Simulation summary

KGd(CO3)2 (C2/c)
functional: r²SCAN+U, at the excited state's structure
energy gap from the Ce³⁺ 5d level up to the bottom of the conduction band: 0.44 eV

BaPbGaTaO6 (F-43m), (110) surface
functional: r²SCAN
ionization potential: 6.40 eV

monoclinic Rb4AsBr3 (#4)
functional: HSE
theoretical minimum direct band gap: 1.48 eV

tetragonal BaLa2ZnO5 (#140)
functional: HSE
theoretical band gap Eg: 4.66 eV
lab value: optical gap = 4.7 eV (roughly, from a Tauc plot for an indirect gap, at an unstated temperature, by diffuse reflectance, on a powder)

triclinic Ba6Ca2La6AgW6O36 (#2)
functional: r²SCAN+U+rVV10
G-modulus: 50 GPa
Young's modulus (Y): 131 GPa

rhombohedral LiTa(BO3)2 (#148), ion: Cu, by: interstitial, directions: 1
functional: a search for hops corrected in HSE06 (with a learned potential, which alone relaxed some or all structures)
HSE06 migration barrier of interstitial Cu along the lowest-energy path: 0.78 eV

orthorhombic YAlS3 (#62)
functional: r²SCAN
theoretical band gap Eg: 2.70 eV

tetragonal AlRuO4 (#109)
functional: r²SCAN
theoretical minimum direct band gap: 0.13 eV

hexagonal Mn2Co8Ir10B (#194)
functional: r²SCAN
calculated density: 15.32 g cm⁻³
formation energy ΔEcp relative to the most competing phases: 84 meV atom⁻¹
cohesive energy: 5.84 eV/atom
N(EF): 0.72 per eV per atom

tetragonal Zn2PtO4 (#91)
functional: r²SCAN
net spin moment: 0.00 μ_B/atom

orthorhombic TaCo4Ga3 (#59), (001) slab
functional: r²SCAN
work function: 4.76 eV

Na15Au(CN2)8 (Cm), no spin
functional: r²SCAN
cell volume per atom: 13.2 Å^3/atom